Computed values

1. FeCo2InN (space group P4/mmm, tetragonal): OFR2 (remark: doubtful) cell volume per atom 11.2 Å³ per atom
2. C7H7NO2Se4 (space group P21/c, monoclinic): rVV10 cell volume per atom 12.9 Å³ per atom
3. CAl4Cl6O (space group R3m), at 1 GPa: r2SCAN+D3(BJ) cell volume per atom 24.5 Å³ per atom
4. Ga2ZrO5 (space group Cmcm, orthorhombic): DFT-r2SCAN cell volume per atom 12.1 Å³ per atom
5. Li2PbCrO4 (space group I-42m, tetragonal): AM05+U cell volume per atom 12.1 Å³ per atom
6. FeTe (space group Fm-3m): PET-OMat-S (machine-learned potential) (remark: not the ground state) cell volume per atom 20.1 Å³ per atom [observed: FeTe (P63/mmc): volume 17.67 Å³/atom (diffraction)]
7. hcp Ru (space group P63/mmc), +1.5% uniaxial strain along [11-20]: WC cell volume per atom 13.6 Å³ per atom [observed: unstrained Ru (P63/mmc): volume 13.55 Å³/atom (diffraction)]
8. MnPSiO (space group Pmc21): PET-OMat-S (machine-learned potential) cell volume per atom 17.4 Å³ per atom